DFT-LDA gives a (110)-oriented surface of hafnon (HfSiO4) (film 4.7 angstroms in thickness) an electron affinity χ of 4.01 eV. DFT (PBEsol) gives the (11-20) surface of hexagonal-diamond Ge (space group P63/mmc) (8.0 Å film, hydrogen-capped) a valence band maximum below the vacuum level of 4.64 eV. DFT-LDA predicts that TiNbRu2 (space group Fm-3m) has a density of states within about 0.2 eV of the Fermi energy of 1.083 states/eV per atom and a mean Fermi velocity ⟨vF⟩ of 3.016 10⁵ m/s. PBE+D3(BJ) gives ZrCeO2S2 (space group R3m, no. 160) (remark: doubtful) a hole effective mass (harmonic mean over directions) of 1.636 m_e. DFT (PBEsol) gives a (100)-oriented surface of orthorhombic TiCaO3 (space group Pnma, no. 62) (film 5.4 angstroms in thickness) an average nearest-neighbor distance ⟨dNN⟩ of 1.927 Å, a film thickness t from the outermost nuclear positions of 4.554 Å and a shortest interatomic distance of 1.771 Å. DFT-LDA predicts that a (11-20)-oriented surface of ferroelectric NbLiO3 (space group R3c, no. 161) (film 7.6 angstroms in thickness) has a valence band maximum below the vacuum level of 7.43 eV. DFT (PBE) gives a neutral V vacancy in CV2 (space group P-3m1) (under +2.25% of biaxial strain in the (0001) plane, 27-atom cell) a density of states within about 0.4 eV of the Fermi energy of 0.747 states/eV per atom. PBE+D3(BJ) predicts that a sheet of BiSbSeTe2 (space group R3m) (2 layers) has an average nearest-neighbor distance ⟨dNN⟩ of 3.013 Å, a vertical distance between the top and bottom atoms of 17.06 Å and a mean interlayer distance of 9.902 Å. PET-OMAD-S (machine-learned potential) predicts that CdZn4Se5 (space group R3m) has a volume of 23.5 Å³ per atom. DFT-LDA gives InS (space group C2/m, no. 12) an average electron effective mass of 0.26 m_e. As measured, InS (orthorhombic, Pnnm) has an electron mass of 0.4 m_e. DFT-LDA predicts that ScYN2 (space group P-1, no. 2) has a calculated energy of the lowest unoccupied state relative to the highest occupied state of 0.000 eV. rev-vdW-DF2 gives a nanosheet of MoWS2Te2 (space group Cm, no. 8) (1-layer) a formation energy from the elements of -0.48 eV/atom. DFT (PBEsol) predicts that a (10-10)-oriented surface of ZnCu (space group R-3m, no. 166) (film 5.3 angstroms in thickness) has an electron work function of 4.36 eV. HSE06 hybrid DFT predicts that a sheet of In6Ga2Se3S5 (remark: doubtful) has a valence band maximum below the vacuum level of 6.76 eV. PBE+D3(BJ) gives an arsenic-on-phosphorus substitution (As(P)) (site 3 of 3) in Ga3P3H2 (space group R3m, no. 160) (1-in-12 replacement) an a-axis lattice constant of 3.876 Å, a unit-cell edge length c of 32.13 Å, a mean nearest-neighbor distance dNN of the dopant site of 1.521 Å and a relative change in volume per atom of 0.969 %. DFT (PBE) gives a titanium-on-scandium substitution (Ti(Sc)) (site 2 of 2) in AlSc2Y3N6 (space group P3m1, no. 156) (1-in-6 replacement) a substitution energy E_sub of 0.43 eV. DFT (PBEsol) predicts that Be2MgZn2O5 (space group Cm) has an average distance between Zn and its 4 nearest neighbours of 1.958 Å and an average distance between Mg and its 4 nearest neighbours of 1.948 Å. MACE-MPA-0 (machine-learned potential) predicts that Ni12PtCoMn2 (space group I4/mmm, no. 139) has an incompressibility of 197 GPa. DFT-LDA predicts that a (110)-oriented surface of Sn2Cd2Ni3 (space group C2/m, no. 12) (film 3.9 angstroms in thickness) (remark: doubtful: it includes the strain energy of another functional's geometry) has a specific surface energy of 1.54 J/m2. PBE+D3(BJ) gives a neutral Se vacancy (site 4 of 4) in W3MoSe8 (space group P-6m2) (36-atom cell) a mean outward relaxation of the nearest neighbours around the defect of -0.018 Å and a maximum host-atom displacement of 0.048 Å. DFT-LDA gives antimony on a lattice site (Sb(Sn)) (site 1 of 2) in Sn (space group P63/mmc, no. 194) (doped with 12.5% antimony) a density of states within about 0.4 eV of the Fermi energy of 0.323 states/eV per atom. DFT (PBE) gives a (110)-oriented surface of Pb4PtRh (space group Cmme, no. 67) (film 5.1 angstroms in thickness) a density of states within about 0.2 eV of the Fermi energy of 0.690 states/eV per atom. DFT (PBE) gives BaLi2Si (space group Pmmn, no. 59) an a-axis lattice constant of 4.667 Å, a length of lattice vector b of 6.679 Å, a unit-cell edge length c of 6.391 Å, a mass per unit volume of 2.989 g cm⁻³, an average nearest-neighbor distance ⟨dNN⟩ of 2.870 Å and a shortest interatomic distance of 2.674 Å. Experimentally, BaLi2Si (Pmmn) has a = 4.682, b = 6.74 Å (single crystal, X-ray diffraction, on the paper's own axes) and a density of 2.99 g/cm³ (X-ray density). PBE0@PBE gives a (001)-oriented surface of cubic Na3PS4 (film 17.3 angstroms in thickness) a calculated bandgap of 4.24 eV. Measurements on bulk Na3PS4 (P-421c) find a band gap of 4.05 eV (powder, UV-vis diffuse reflectance).